First-principles data

PBEsol run on Sn2BiTaO6 in R-3 finished: hole mass (harmonic mean over directions) = 0.554 m_e
PBE+D4 run on GaAlNSb in R3m, at a pressure of 2 GPa (remark: doubtful: the k-mesh, or the interpolation on it, may be too coarse) finished: density of states within about 0.2 eV of the Fermi level = 0.234 states/eV per atom, mean Fermi velocity = 9.360 10⁵ m/s
r2SCAN run on rutile HfO2 in P42/mnm (remark: doubtful: it includes the strain energy of another functional's geometry) finished: energy relative to the P21/c structure = 41.57 meV/atom
SevenNet-l3i5 (machine-learned potential) run on Ga4P3As in P-4m2, under biaxial strain of -1.6% in the (001) plane finished: energy relative to the unstrained cell = 3.581 meV/atom, mean in-plane stress, positive in tension = -1.685 GPa
SCAN run on Na2SbNbO6 in P4/mmm finished: calculated smallest direct gap = 2.341 eV
RPBE run on Al5InP6 in P31m finished: formation energy = -0.55 eV per atom
PBEsol run on Li4CoAuIn2 in R3m finished: density of states within about 0.2 eV of the Fermi level = 0.531 states/eV per atom, spin polarisation near the Fermi level = -18.84 %, largest spin moment on one atom = 0.482 μB
SevenNet-0 (machine-learned potential) run on HfZrTi4N6 in C2/m finished: volume = 10.4 Å³ per atom
LDA run on ZrCo2 in Fd-3m, under biaxial strain of +1% in the (001) plane finished: density of states within about 0.2 eV of the Fermi level = 1.260 states/eV per atom
PBE+D3(BJ) run on TiS2 in P-3m1, +3% biaxial strain in the (0001) plane finished: strain normal to the (0001) plane = -1.175 %
LDA run on GaBP2 in P-4m2 finished: bulk modulus = 122 GPa
PBE run on RuPdSi4 in R-3m finished: density of states within about 0.2 eV of the Fermi level = 0.370 states/eV per atom
PBEsol run on sodium tetrathioarsenate in I-43m, fixed Na3PS4 cell finished: shear modulus (Hill average) = 7.30 GPa, Young's modulus (Hill average) = 20.24 GPa, elastic constant C11 = 54.23 GPa, elastic constant C12 = 17.38 GPa, elastic constant C44 = 3.48 GPa
optB88-vdW run on TaTi2VSi4 in Pmm2, at 12 GPa finished: calculated band gap = 0.00 eV
HSE06 run on TiSnTe4 in P3m1 finished: calculated band gap = 0.00 eV
TPSS run on barium titanium oxide in Amm2 finished: calculated smallest direct gap = 3.103 eV; vs expt.: BaTiO3 (P4mm): smallest direct gap 3.05 eV (298 K, optical absorption)
PBE run on ReMoN2O2 in Pc, at a pressure of 4 GPa finished: volume = 10.0 Å³ per atom
MACE-MPA-0 (machine-learned potential) run on NiCuAl2 in P4mm finished: formation energy = -0.31 eV per atom
PBE run on Mg3BiPAs2 in P-6m2 finished: formation energy = -0.19 eV per atom
MACE-MPA-0 (machine-learned potential) run on Ru3Rh in P-6m2 finished: lowest optical phonon at the zone centre (negative if imaginary) = 126.8 cm⁻¹
EAM (force field) run on AlCoPtNi in Pmmm, +2% strain along the [001] axis, no transverse cell relaxation finished: energy relative to the unstrained cell = 2.945 meV/atom, uniaxial stress, positive in tension = 3.618 GPa
B3LYP run on titanium orthosilicate in Cmmm, under biaxial strain of -1.5% in the (001) plane finished: calculated smallest direct gap = 3.040 eV
PBEsol run on ZrSiC2 in P6_3mc finished: electron effective mass = 0.66 electron masses
PBEsol run on Ag2CuSn in P2_1/m, -0.5% [001] uniaxial strain finished: volume = 16.8 Å³ per atom
r2SCAN run on KBiZr2O6 in Fm-3m finished: calculated band gap = 1.24 eV
WC run on CuInCl4 in Cmmm, at a pressure of 6 GPa finished: calculated smallest direct gap = 0.394 eV
r2SCAN+rVV10 run on WMoS4 in P-6m2, under biaxial strain of +2% in the (0001) plane finished: energy relative to the unstrained cell = 12.89 meV/atom, mean in-plane stress, positive in tension = 5.622 GPa
HSE06@PBE run on GeBi2Sb2S7 in P-3m1 finished: calculated band gap = 0.85 eV
PET-OMat-S (machine-learned potential) run on Ga4InN5 in R-3m, under biaxial strain of -1% in the (0001) plane finished: volume = 10.3 Å³ per atom
SevenNet-0+D3(BJ) (machine-learned potential) run on ScGaAlInO6 in R3, +0.75% uniaxial strain along [0001] finished: energy relative to the unstrained cell = 0.401 meV/atom, uniaxial stress, positive in tension = 1.560 GPa
r2SCAN+D3(BJ) run on hexagonal cadmium(II) selenide finished: volume = 28.3 Å³ per atom; vs expt.: volume 28.05 Å³/atom (diffraction)
PET-OMat-S (machine-learned potential) run on Mg2SSe in P3m1 finished: formation energy = -1.33 eV per atom